| Formula | Space group | System | Method | Result | observed |
|---|---|---|---|---|---|
| MnPd | No. 123 | - | OFR2 | max. atomic moment 3.83 μ_B; net magnetization 0.00 T; abs(P(E$_F$)) 0.00 %; FM stabilisation energy against the most favourable competing order -243 meV per magnetic atom | MnPd (CuAuI type, P4/mmm): ordered moment 4.4 μB (for Mn, 298 K, neutron diffraction) |
| Sb$_2$SiTe$_4$ | No. 160 | - | r²SCAN+rVV10 | volume 30.4 Å3/atom | - |
| Ni5B2 | C2/c | interstitial S | r²SCAN | V(host + one S atom) − V(host) 14.1 Å3; change in total magnetic moment of the cell on adding one S atom 0.00 μ_B | - |
| EuGd$_2$BeO$_5$ | No. 14 | - | a learned potential, on slabs that it relaxed and DFT didn't | Wulff-averaged surface energy from slabs optimized by a machine learning interatomic potential without DFT relaxation 1.37 J m⁻²; percentage area of the dominant form in the equilibrium habit, from slabs optimised with a machine-learned interatomic potential and not DFT 21 %; flatness of the equilibrium crystal shape from slabs relaxed with a machine-learning potential rather than DFT 1.14; elongation of the Wulff polyhedron based on surface slabs relaxed by a machine-learned force field instead of DFT 1.016; sphericity of the equilibrium crystal shape from slabs relaxed with a machine-learning potential rather than DFT 0.94 | - |
| chalcopyrite BeGeP$_2$ | - | - | G₀W₀@r²SCAN (with r²SCAN's spin-orbit coupling added) | smallest direct bandgap in single-shot GW (G₀W₀) with spin–orbit effects 2.08 eV; calculated direct QP gap minus fundamental QP gap (G_0W_0, SOC included) 0.29 eV | - |
| D022 TaPd$_3$ | - | - | r²SCAN | theoretical density 13.68 g/cm³; E$_{compound}$ − E$_{competing}$ phases -53 meV/atom; atomisation energy per atom 5.55 eV per atom; density of states at the Fermi level 0.33 per eV per atom | - |
| Hf$_5$Si$_4$C | No. 92 | ISPIN = 1 | r²SCAN | theoretical density 9.88 g/cm³; atomisation energy per atom 6.41 eV per atom; density of states at the Fermi level 0.258 per eV per atom | - |
| Al3AsTe3 | Cm | - | r²SCAN+rVV10 | theoretical density 4.46 g/cm³; E$_{compound}$ − E$_{competing}$ phases 23 meV/atom; atomisation energy per atom 3.64 eV per atom | - |
| Ag2BeGeS4 | I-4 | start: HSE06 | G₀W₀@HSE06 | lowest direct HSE06+G0W0 bandgap 3.07 eV; E$_g$^dir − E$_g$ (HSE06+G0W0) 0.00 eV | - |
| Pd$_8$InSb$_2$ | No. 12 | (40$\bar{1}$)-oriented surface | r²SCAN | surface formation energy 1.10 J m⁻² | - |
| ScIn$_3$S$_6$ | No. 148 | - | DD-r²SCANH with spin-orbit coupling | E$_g$^dir − E$_g$ (DD-r2SCANH) 0.08 eV | - |
| rock-salt zirconium monoarsenide | - | ISPIN = 1 | r²SCAN+rVV10 | ΔH$_f$ -1.29 eV per atom | - |
| C40 NbSi2 | P6222 | - | GGA-PBEsol | bulk modulus B 188 GPa | bulk modulus 191.5 GPa (single crystal, resonant ultrasound spectroscopy) |
| ZrPd$_2$Al$_5$ | No. 139 | (101)-oriented surface | r²SCAN | WF 4.59 eV | - |
| Ta6Nb3Ru | P21/m | - | r²SCAN | ΔH$_f$ -0.12 eV per atom | - |
| TiTa4Nb4 | I4/mmm | - | r²SCAN+rVV10 | volume 17.8 Å3/atom | - |
| Sc$_2$HfN$_3$ | No. 139 | - | r²SCAN | magnetic moment 0.00 Bohr magnetons per atom | - |
| MoBrCl3 | P-1 | - | r²SCAN+U+rVV10 | max. atomic moment 1.44 μ_B; net magnetization 0.00 T; FM stabilisation energy against the most favourable competing order -20 meV per magnetic atom | - |
| CaZr2Ir2 | I4/mmm | (105) surface | r²SCAN | surface formation energy 1.49 J m⁻² | - |
| Ga$_{15}$NbSe$_{40}$ | No. 1 | - | r²SCAN+rVV10 | bulk modulus B 19 GPa | - |
| In8Al23BiP32 | P-42m | - | r²SCANh | ΔH$_f$ -0.62 eV per atom | - |
| cubic Laves phase HfCo$_2$ | - | - | r²SCAN | average energy of a set of vacancies 2.14 eV | - |
| Cu$_{16}$Hg$_7$OsSi$_8$Te$_{24}$S$_8$ | No. 8 | - | r²SCAN+rVV10 | G 25 GPa; E 65 GPa | - |
| GeI$_2$Cl | No. 12 | - | r²SCAN+rVV10 | bulk modulus B 8 GPa | - |
| La2HfSe5 | Pnma | - | r²SCAN+rVV10 | static dielectric constant ε$_0$ 21.3 | - |
| Zr$_4$Pd$_{18}$Cd$_2$C | No. 107 | ISPIN = 1 | r²SCAN | theoretical density 10.69 g/cm³; atomisation energy per atom 4.86 eV per atom; density of states at the Fermi level 0.135 per eV per atom | - |
| LaNi$_2$As$_2$ | No. 129 | - | r²SCAN | volume 17.0 Å3/atom | - |
| Ba$_2$SiSe$_4$ | No. 11 | - | DD-r²SCANH with spin-orbit coupling | calculated band gap 3.83 eV | - |
| wolframite-type MgMoO4 | P2/c | - | HSE06 | calculated band gap 3.95 eV | MgMoO4 (C2/m): band gap 4.97 eV (single crystal, optical absorption edge) |
| TiAu$_4$ | No. 87 | - | r²SCAN | volume 17.0 Å3/atom | - |
| Li$_4$MgSb$_2$ | No. 160 | - | r²SCAN+rVV10 | volume 20.2 Å3/atom | - |
| Ba$_5$Nb$_2$O$_9$(O$_2$) | No. 15 | - | HSE06 | calculated smallest direct gap 4.24 eV; calculated band gap with SOC 4.23 eV; theoretical density 5.97 g/cm³; E$_{compound}$ − E$_{competing}$ phases 10 meV/atom | - |